First-principles data

crystal  space group  case  theory  remark  result  experiment
ZnK₂Te₂  Ibam, #72  -  G0W0 with spin-orbit coupling  -  calculated band gap E_g 3.4 eV  band gap = 3.0 eV (powder, optical)
fcc copper  -  (100) face  r²SCAN  -  WF 4.6 eV  work function = 4.65 eV (fcc, (100) face, UPS)
CuSCN (copper(I) thiocyanate)  P6₃mc, #186  B at the C position  the study of a defect (r²SCAN, against HSE06's band edges)  -  dopant formation energy at mid-gap 2.03 eV  -
PdZr  Cmcm, #63  -  r²SCAN  -  mean E_vac for a set of vacancies 2.17 eV  -
ZrMgN₂  I4₁/amd, #141  -  r²SCAN+rVV10  -  volume 11 Å³ per atom  -
W₂Si  I4/mcm, #140  -  r²SCAN, for its lowest face  -  γ_s 2.57 J m-2; work function 4.60 eV  -
Cr2NbO6  P42/mnm  -  r²SCAN  -  elongation of the Wulff shape 1.4; flatness of the Wulff construction 1; area-weighted mean surface energy from the Wulff construction 1.17 J m-2; energy of formation of a 5 nm nanocrystal -2.424 eV atom⁻¹; degree of sphericity of the equilibrium crystal habit 0.92; contribution of {001} to the surface area of the equilibrium crystal shape (ECS) 0.0 %  -
Al₂₄Ti₇Li  P4/mmm, #123  (100) face  r²SCAN  -  surface energy 1.8 J m-2  -
CoNiO₃  R3̄, #148  neutral vacancy on the O sublattice  r²SCAN  -  net moment change per monovacancy (ΔM_vac) 0.00 Bohr magnetons  -
Sm2CoGa8  P4/mmm  (001) surface  RPBE  -  nitrogen adsorption energy calculated with the RPBE functional 0.19 eV  -
FeYBaO₄  Pnma, #62  -  r²SCAN+U  -  maximum local magnetic moment 3.89 Bohr magnetons; μ_0M 0.00 T; energy of the lowest non-ferromagnetic order relative to the ferromagnetic state -159 meV per magnetic atom  -
AlTh₂  I4/mcm, #140  (111) face  r²SCAN+rVV10  -  WF 3.4 eV  -
Ca7Sn16IrO32  P1  -  r²SCAN  -  volume 15 Å³ per atom  -
VMnGa8  Pm-3m  -  r²SCAN  -  modulus of rigidity 65 GPa; E 157 GPa  -
Ni₂LaSi  Cmcm, #63  (010) face, sites: 2  RPA, on RPBE's structures  -  RPA adsorption energy of CO -1.29 eV  -
LiPdTe  F-43m  (111) surface  r²SCAN  -  surface energy 0.6 J m-2  -
Al₃Pd₃ZrY₂  Amm2, #38  (140) face  r²SCAN+rVV10  -  surface energy 1.7 J m-2  -
Ga₁₅AgCu₃₂Sc₁₆  Im3̄m, #229  -  r²SCAN  -  calculated band gap E_g 0.0 eV  -
ErLiTe₂  P4̄2₁m, #113  -  r²SCAN+rVV10  4f moments left out  net spin moment 0.0 Bohr magnetons per atom  -
Y₂O₂(CO₃) (yttrium oxycarbonate)  Cmcm, #63  -  r²SCAN  -  B_0 139 GPa  -
Bi₂Au₂Cs  P2₁/m, #11  (001) face  r²SCAN+rVV10  -  surface energy 0.5 J m-2  -
GaCaLiF₆  P3̄1c, #163  -  HSE06  -  calculated band gap E_g 9.1 eV  -
CdCaO₂  P4/mmm, #123  -  r²SCAN  -  net spin moment 0.0 Bohr magnetons per atom  -
GaIn₃Bi₂S₉  P2₁/m, #11  no spin  r²SCAN+rVV10  -  calculated E_g^dir 2.21 eV  -
CoRh2Se4  C2/m  -  r²SCAN  -  ρ_calc 7.41 g cm⁻³; signed distance to the hull of all other phases (positive above) 34 meV per atom; cohesive energy E_c 4.11 eV atom⁻¹; density of states at the Fermi energy 0.02 per eV per atom  -
WCu₂O₄  P1̄, #2  -  HSE06  -  calculated E_g^dir 2.35 eV; calculated band gap with SOC 2.29 eV  WCu2O4 (P1): band gap = 1.97 eV (powder, diffuse reflectance)
Ta₂MgN₄  Cmcm, #63  Ni in an interstitial position  the study of a defect (r²SCAN, against HSE06's band edges)  -  formation energy of the defect with the Fermi level at mid-gap, under growth conditions that favour it 1.35 eV; interstitial formation energy at mid-gap (elemental reference) 1.35 eV  -
Cs₁₆OF₁₅  R3̄m, #166  -  r²SCAN  the magnetic order is undecided  maximum local magnetic moment 0.94 Bohr magnetons; μ_0M 0.02 T; energy of the lowest non-ferromagnetic order relative to the ferromagnetic state 0.0 meV per magnetic atom  -
Cu3Au-type CdPt₃  -  (221) face  r²SCAN  -  surface energy 1.5 J m-2  -
MgFe2O6  P-31m  -  r²SCAN  -  B_0 145 GPa  -
GaRhSc₂  P4/mmm, #123  (103) face  r²SCAN+rVV10  -  WF 3.8 eV  -
α-NaFeO2-type HfSrN₂  -  -  DD-r²SCANH with spin-orbit coupling  -  DD-r²SCANH direct–fundamental gap difference E_g,dir − E_g 0.62 eV  -